At the GGA-PBE level, the (010) surface of IrPtGe2 (Pmn21) (11.0 Å film) shows a workfunction of 4.80 eV.

According to GGA-PBEsol, an Al atom occupying a Si lattice site (next to 2 Ge, 1 Pd and 5 Pt) in Pt3PdGeSi3 (No. 6) (doped with 8.33% aluminum) has a cell length a of 5.617 angstrom, a lattice parameter b of 3.586 angstrom, a c of 6.038 angstrom, an avg. dopant–NN distance (8 neighbors) of 2.654 angstrom and a per-atom volume change ΔV/V0 of 0.192 %.

According to B3LYP, an ultrathin sheet of ZrSnS4 (No. 10) (5 monolayers) has a CBM depth below vacuum of 6.02 eV.

According to rSCAN, Ta (No. 229) has a DOS near EF (about ±0.2 eV) of 1.235 states/eV per atom and an average Fermi velocity of 6.315 10⁵ m/s.

At the TPSS level, a Zn atom occupying an Al lattice site in A15 V3Al (site fraction 1/8) shows a maximum site-projected spin moment of 0.195 μB.

At the GGA-PBEsol level, CsCl-type IrAl shows a cell length a of 2.991 angstrom, a volumetric mass density of 13.61 g/cm³, a nearest-neighbor distance averaged over all atoms of 2.590 angstrom and a mean bond length at the Ir site for 8-fold coordination of 2.590 angstrom. Measurements on it find a = 2.988 Å (polycrystal, X-ray diffraction) and a density of 13.709 g/cm³ (X-ray).

At the rev-vdW-DF2 level, a (10-10) slab of hexagonal InN (9.3 Å thin film) shows a CBM depth below vacuum of 5.09 eV. In experiments on InN (P63mc), the electron affinity is 5.8 eV (approximate).

According to r²SCAN, ScInAl2O6 (No. 146) (remark: doubtful: it includes the strain energy of another functional's geometry) has a formation energy referenced to the R3c phases of InAlO3 and ScAlO3 of 3.949 meV atom⁻¹.

According to GGA-PBEsol, a (1 1 0) slab of MnFe (No. 123) (5.1 Å thin film) (remark: doubtful) has a surface energy per unit area of 3.98 J m⁻².

According to GGA-PBEsol, W substituting for Cr in LaCrGe3 (P63/mmc) (16.7% W) has a DOS near EF (about ±0.4 eV) of 0.427 states/eV per atom, a spin polarization near EF of -5.18 %, a net magnetic moment of the simulation cell (spin only) of 7.035 μB and a maximum site-projected spin moment of 1.611 μB.

According to GGA-PBEsol, the (110) surface of B2 AuZn (Pm-3m) (11.2 Å film) has a DOS near EF (about ±0.2 eV) of 0.263 states/eV per atom.

At the GGA-PBE level, a (1 1 0) slab of TiSnSe4 (No. 74) (10.6 Å thin film) shows a nearest-neighbor distance averaged over all atoms of 2.539 angstrom, an extent of the slab's atomic coordinates along the surface normal of 8.843 angstrom and a minimum nearest-neighbour distance of 2.418 angstrom.

According to GGA-PBE, a (11-20) slab of AuGaTe2 (No. 160) (6.8 Å thin film) has an ionization energy of 4.81 eV.

According to rev-vdW-DF2, InMnPCl (R3m) has a cell length a of 3.289 angstrom, a c of 25.64 angstrom, a volumetric mass density of 4.897 g/cm³, a nearest-neighbor distance averaged over all atoms of 2.560 angstrom and a mean interlayer distance of 8.547 angstrom.

According to HSE, InGa5Te6 (Cm) has a theoretical band gap of 1.31 eV.

At the DFT-LDA level, a (0 0 1) slab of bronze-phase TiO2 (19.0 Å thin film) shows a theoretical smallest direct gap of 2.623 eV. As measured, bulk TiO2 (anatase, I41/amd) has a smallest direct gap of 3.98 eV (experiment quoted from earlier work).

At the PW91 level, a (1 0 0) slab of Pb4S2SeTe (No. 12) (21.1 Å thin film) shows a theoretical band gap of 0.67 eV.

At the PET-OMAD-S (machine-learned potential) level, a neutral vacancy on the Ta sublattice in rocksalt TaC (Ta-rich limit, 32-atom supercell) shows an E_f of 4.08 eV.

According to r²SCAN, a (1 0 0) slab of PtPdSi (No. 119) (10.1 Å thin film) has a workfunction of 5.10 eV.

At the DFT-LDA level, a film with its surfaces parallel to the (10-10) planes of AlAs (approx. thickness 14 Å, P instead of the outermost As) shows a nearest-neighbor distance averaged over all atoms of 2.378 angstrom, a thickness between the outermost atoms of 11.62 angstrom and a distance from a substituted site to the nearest host atom in the film of 2.248 angstrom.

At the MACE-MPA-0 (machine-learned potential) level, a neutral vacancy on the P sublattice in B6P (No. 166) (P-rich limit, 28-atom supercell) shows an E_f of 4.03 eV.

According to HSEsol, chalcopyrite CuGaS2 (I-42d) has a theoretical smallest direct gap of 2.092 eV. In the lab, it shows a band gap of 2.38 eV (chalcopyrite, 298 K).

At the RPBE level, zincblende ZnS (No. 216) shows a mean atomic volume of 20.9 Å³ per atom. In the lab, ZnS (F-43m) shows a volume of 19.09 Å³/atom (diffraction).

According to GGA-PBE, a (1 0 0) slab of HfO2 (No. 12) (6.3 Å thin film) has a CBM depth below vacuum of 2.47 eV. In the lab, HfO2 (phase not stated) shows an electron affinity of 2.7 eV.